When CdF2 (Fm-3m) is measured, a = 5.388 Å (cubic) and the density is 6.3 g/cm³ (298 K). We ran DFT-PBE on fluorite cadmium fluoride and found that its cell length a is 5.491 Å, its crystal density is 6.033 g/cm^3, its average nearest-neighbor distance is 2.378 Å and its min. internuclear distance is 2.378 Å.

When InS (Pnnm) is measured, the band gap is 1.9 eV (single crystal, 300 K, optical measurements). When InS (P-6m2) is calculated with PBE0@PBE, the calculated band gap is 2.2 eV.

As measured, bulk KI (rocksalt, Fm-3m) has a band gap of 6.0 eV. When the (110) surface of KI (Pm-3m) (6.1 Å film) is calculated with PBE+SOC, the calculated band gap is 3.3 eV.

When orthorhombic ZrHfMgO₅ (Amm2) is calculated with DFT-r2SCAN, the electron effective mass is 2.01 m₀.

When CdHg4Se4Te (Imm2) is calculated with DFT-PBE, the E_f is -0.3 eV per atom.

We ran DFT-PBE on the (112̄0) facet of rhombohedral IrPt (R3̄m) (6.9 Å slab) and found that its average DOS within approximately ±0.2 eV of the Fermi level is 1.629 states/eV per atom.

When TaWSi4 (Cmmm) is calculated with DFT-PBEsol, the volume per atom is 14 Å^3/atom.

We ran DFT-r2SCAN on the (101̄0) facet of hexagonal ReNbSi (P6̄2m) (5.9 Å slab) (remark: doubtful: it includes the strain energy of another functional's geometry) and found that its surface energy is 2.9 J/m².

When the (010) facet of orthorhombic WTa (Cmmm) (4.6 Å slab) is calculated with WC, the average DOS within approximately ±0.2 eV of the Fermi level is 1.302 states/eV per atom.

We ran DFT (LDA) on the (010) facet of monoclinic Al₂GaInSb₄ (Cm) (4.4 Å slab) and found that its electron affinity χ is 4.0 eV.

We ran DFT-PBE on rhombohedral Al₂YGdO₆ (R32) and found that its crystal density is 6.285 g/cm^3, its average nearest-neighbor distance is 1.982 Å, its cell length a is 5.321 Å, its c-axis lattice parameter is 12.80 Å, its average distance between Y and its 3 nearest neighbours is 2.258 Å and its average distance between Gd and its 3 nearest neighbours is 2.290 Å.

We ran DFT (LDA) on a sheet of Ga3TeSeS and found that its calculated band gap is 1.6 eV.

When a neutral Mo vacancy in tetragonal CoRu₂Mo (P4/mmm) (32-atom supercell, referenced to the pure elements) is calculated with PET-OMat-S (machine-learned potential), the E_f is 3.0 eV.

When In on the Si site (site 3 of 5) in 15R-silicon carbide (on 1 of 20 sublattice sites) is calculated with DFT-r2SCAN (remark: doubtful: the moment doesn't fit the electron count, so bands are partly filled on this k-mesh), the net spin magnetic moment per cell is 0.778 μB and the largest atomic spin magnetic moment is 0.144 μB.

We ran DFT-PBE on the (101̄0) facet of rhombohedral thallium bismuth telluride (R3̄m) (6.6 Å slab) and found that its surface energy is 0.3 J/m².

When GeSe (orthorhombic (GeS-type, Pnma)) is measured, the ionisation energy is 5.47 eV (photoemission). We ran rev-vdW-DF2 on an ultrathin sheet of orthorhombic germanium selenide (2 ML) and found that its VBM depth below vacuum is 4.7 eV.

Measurements on Ga3Ta (I4/mmm) find a volume of 16.05 Å³/atom (diffraction). When TiAl3-type Ga₃Ta is calculated with DFT-PBEsol, the volume per atom is 16 Å^3/atom.

When Te on the Sb site (next to 4 Ga) in orthorhombic Al₃Ga₃P₄Sb₂ (Pmm2) (on 1 of 4 sublattice sites) is calculated with DFT-PBE (remark: doubtful: it includes the strain energy of another functional's geometry), the substitutional energy is 0.5 eV.

We ran optB88-vdW on Zn on the Al site (next to 8 Al and 4 W) in tetragonal Al₅PtW₂ (P4/mmm) (on 1 of 20 sublattice sites) (remark: doubtful: the average over energy may be far from the value at the Fermi level itself, and can even change the other way) and found that its average DOS within approximately ±0.4 eV of the Fermi level is 0.512 states/eV per atom.

We ran DFT-PBEsol on the (110) surface of Ti2MoAl (Fm-3m) (6.7 Å film) and found that its average DOS within approximately ±0.2 eV of the Fermi level is 1.107 states/eV per atom.

When rhombohedral Ni₃CoFe₂O₈ (R3̄m) is calculated with PET-OMat-S (machine-learned potential), the volume per atom is 10 Å^3/atom.

When a neutral Sn vacancy in cubic ordered Sn₀.₁₂₅Ge₀.₈₇₅ (P4̄3m) (supercell size: 32 atoms) is calculated with DFT-r2SCAN, the average DOS within approximately ±0.4 eV of the Fermi level is 0.241 states/eV per atom.

We ran r2SCAN+rVV10 on GeCrTe3 (R-3) and found that its electron effective mass is 0.36 m₀.

We ran DFT (LDA) on W3Mo (Cmmm) and found that its average DOS within approximately ±0.2 eV of the Fermi level is 0.512 states/eV per atom.

We ran DFT-PBEsol on monoclinic Ni₃Pt₂PdGe₂Si (Pm) and found that its calculated band gap is 0.0 eV.

As measured, AlGaO3 (alloy, R-3c) has a band gap of 6.45 eV (film, XPS energy-loss onset). We ran DFT-PBE on N on the O site (next to 3 Ga) in monoclinic AlGaO₃ (Cm) (doped with 16.7% nitrogen) and found that its calculated widest DOS gap near the Fermi level E_F is 2.269 eV and its calculated gap between the highest occupied and lowest unoccupied levels is 0.169 eV.

In the lab, SrTiO3 (I4/mcm) shows a volume of 11.84 Å³/atom (diffraction). We ran DFT-PBEsol on tetragonal SrTiO3 (I4/mcm) and found that its volume per atom is 12 Å^3/atom.

When Ti substituting for As in PbAs2O6 (P-31m) (1 in 6) is calculated with SevenNet-l3i5 (machine-learned potential), the substitutional energy is -4.5 eV.

When the (0001) facet of beta-silicon nitride (4.4 Å slab) is calculated with DFT-r2SCAN, the VBM depth below vacuum is 6.0 eV.

When the (100) surface of BiSbSe3 (Pnma) (5.8 Å film) is calculated with DFT-PBE, the VBM depth below vacuum is 5.4 eV.

When Cd3HgSTe3 (P3m1) is calculated with DFT-PBEsol, the single-crystal elastic constant C33 is 73.25 GPa, the single-crystal elastic constant C44 is 11.60 GPa and the Hill-averaged Poisson ratio is 0.361.

We ran DFT-PBE on monoclinic Al₂Ga₂NAsP₂ (Pm) and found that its E_f is -0.3 eV per atom.